Compound & Space group & System & Theory & Remark & Result & expt. \\
\hline
Li2 Mg3 N10 W5 & Cmcm & (101)-oriented surface & the study of adsorption in HSE06 (starting from r²SCAN's structures) & - & H adsorption energy (HSE06) -1.10 eV; Cl adsorption energy (HSE06) -2.67 eV; E$_{ads}$(H) − E$_{ads}$(Cl) (HSE06) 1.57 eV & - \\
Hf3 O20 Sn7 & P2/m & (001)-oriented surface & r2SCAN & - & surface energy 1.48 J m-2 & - \\
NbGaAl2 & I-4m2 & (001) surface & r2SCAN & - & surface energy 2.04 J m-2 & - \\
Al16 Li1 S16 Te8 & Cm & (110)-oriented surface & r2SCAN & - & surface energy 0.43 J m-2 & - \\
Ni1 O8 P2 Ti1 & C2/m & - & r2SCAN & - & magnetic moment 0.00 μ_B/atom & - \\
Cu1 I3 Li2 & Cmc2$_{1}$ & iodine-site tellurium (TeI) & r²SCAN+rVV10, against HSE06's band edges & - & defect donor level below the conduction band edge 4.14 eV; acceptor transition level relative to the valence band maximum 1.60 eV; depth of the defect's deepest level from the nearer band edge 1.60 eV; acceptor-related photoluminescence band maximum ħω_max 2.32 eV; classical barrier for nonradiative carrier capture 4.86 eV & - \\
Ge2TeSe & R3m & - & r2SCAN & - & density 5.66 g/cm³; energy above the lowest-energy combination of other phases 65 meV per atom; atomization energy per atom 3.22 eV per atom & - \\
ordered In$_{0.5}$Al$_{0.5}$S & P6$_{3}$mc & - & r²SCAN+rVV10 & - & cell volume per atom 23.8 Å^3/atom & - \\
Lu1 Nb3 O6 & Cm & - & r2SCAN & - & density 7.10 g/cm³; atomization energy per atom 6.82 eV per atom & - \\
Fe1 Li1 O2 & Fd$\bar{3}$m & - & r²SCAN+U & - & bulk modulus K 137 GPa & Fe1 Li1 O2 (disordered rock salt, Fm-3m): bulk modulus = 152.8 GPa (300 K, synchrotron powder XRD) \\
Cu3 Na1 O4 & Pmmm & - & r2SCAN & the magnetic order is undecided & largest local moment 0.42 Bohr magnetons; saturation magnetization 0.00 T; absolute DOS spin polarization at E$_{F}$ 0.00 %; energy gain of the FM state over the most stable alternative spin configuration -3 meV per magnetic atom & - \\
Cs2 H6 K1 Y1 & Fm$\bar{3}$m & gap: HSE06, wavelength: 589, thickness: 500 & r²SCAN with independent particles and HSE06's gap, at 589 nm & - & n at 589 nm (for ħω < direct E$_{g}$) 1.75; Δn at 589 nm (for hν < direct E$_{g}$) 0.000 & - \\